Computed values

When an ultrathin sheet of gamma-gallium monoselenide (2 layers) is calculated with HSE06@PBE, the CBM depth below vacuum is 3.62 eV. When GaSe (phase not stated) is measured, the electron affinity is 3.35 eV.
We ran HSE06@PBE on a (110)-oriented surface of rock-salt baria (space group #225) (5.9 Å film) and found that its CBM depth below vacuum is 1.36 eV. As measured, BaO (Fm-3m) has an electron affinity of 1 eV (single crystal, approximate value, optical).
We ran vdW-DF-cx on a (010)-oriented surface of MgCdZn<sub>4</sub>O<sub>6</sub> (space group #8) (15.1 Å film) and found that its CBM depth below vacuum is 5.12 eV.
When a sheet of CdCl2-type NiCl2 (space group R-3m) (3 layers) is calculated with LDA+U, the CBM depth below vacuum is 5.01 eV.
When the (10-10) surface of wurtzite CdSe (space group P63mc) (18.7 Å film) is calculated with PBE+D4, the CBM depth below vacuum is 4.68 eV. Experimentally, CdSe (hexagonal, P63mc) has an electron affinity of 4.95 eV.
We ran DFT-PBE on the (11-20) surface of Be2YN2Br (space group P-6m2) (6.3 Å film) (remark: doubtful: the cells may differ in a second way, such as a distortion that only some of them made, so their differences needn't come from the stated change) and found that its CBM depth below vacuum is 2.62 eV.
We ran r2SCAN+rVV10 on a sheet of 1T-HfS2 (space group P-3m1) (4 layers) and found that its CBM depth below vacuum is 5.24 eV.
We ran DFT-r2SCAN on a (001)-oriented surface of rock-salt yttrium(III) nitride (space group #225) (12.3 Å film) and found that its CBM depth below vacuum is 2.69 eV.
We ran r2SCAN+D3(BJ)-ATM on a (11-20)-oriented surface of Ga<sub>2</sub>BSbAs<sub>2</sub> (space group #156) (9.7 Å film) and found that its CBM depth below vacuum is 4.16 eV.
We ran DFT (LDA) on a (10-11)-oriented surface of rosiaite-type strontium metaantimonate (7.0 Å film) and found that its CBM depth below vacuum is 4.84 eV.
We ran HSE06@PBE on a (11-20)-oriented surface of Cd<sub>2</sub>ZnTe<sub>3</sub> (space group #156) (9.2 Å film) and found that its CBM depth below vacuum is 3.63 eV.
When a (100)-oriented surface of anti-Ruddlesden-Popper Ca<sub>4</sub>P<sub>2</sub>O (11.1 Å film) is calculated with PBE+D4, the CBM depth below vacuum is 2.69 eV.
We ran HSE06@PBE on a 2D form of monoclinic In4TeSeS2 (space group Pm, no. 6) (number of layers: 2) (remark: doubtful) and found that its CBM depth below vacuum is 4.05 eV.
We ran optB88-vdW on a (100)-oriented surface of ordered Zr<sub>0.5</sub>Ti<sub>0.5</sub>O<sub>2</sub> (space group #31) (7.8 Å film) and found that its CBM depth below vacuum is 3.70 eV.
We ran DFT-r2SCAN on the (110) surface of CaSO4 (space group F-43m) (6.0 Å film) and found that its CBM depth below vacuum is 1.86 eV.
We ran HSE06@PBE on the (11-20) surface of Li2TaSbO6 (space group R-3) (5.2 Å film) and found that its CBM depth below vacuum is 3.73 eV.
We ran DFT-PBEsol on a (11-20)-oriented surface of K<sub>4</sub>PtPd (space group #166) (8.0 Å film) and found that its CBM depth below vacuum is 2.32 eV.
We ran PBE+D3 on an ultrathin sheet of B<sub>4</sub>N<sub>3</sub>P (space group #166) (3 layers) (remark: doubtful) and found that its CBM depth below vacuum is 3.11 eV.
When a (010)-oriented surface of K<sub>2</sub>NaAlAs<sub>2</sub> (space group #72) (7.6 Å film) is calculated with DFT-PBE, the CBM depth below vacuum is 1.35 eV.
We ran DFT-PBE on a (010)-oriented surface of ordered Sc<sub>0.75</sub>In<sub>0.25</sub>N (space group #12) (8.1 Å film) and found that its CBM depth below vacuum is 3.33 eV.
We ran HSE03 on a sheet of PbTiCl6 (space group R3) (2 layers) (remark: doubtful: the cells may differ in a second way, such as a distortion that only some of them made, so their differences needn't come from the stated change) and found that its CBM depth below vacuum is 5.48 eV.
We ran DFT-r2SCAN on the (110) surface of zinc-blende InP (space group F-43m) (6.2 Å film) and found that its CBM depth below vacuum is 4.59 eV. Measurements on it find an electron affinity of 4.4 eV ((110) face, derived from the photoelectric threshold).
We ran HSEsol on an ultrathin sheet of SnSSe (space group #156) (5 layers) (remark: doubtful) and found that its CBM depth below vacuum is 5.53 eV.
When a (0001)-oriented surface of alpha-quartz germanium(IV) oxide (space group #152) (9.5 Å film) is calculated with DFT-PBEsol, the CBM depth below vacuum is 4.75 eV.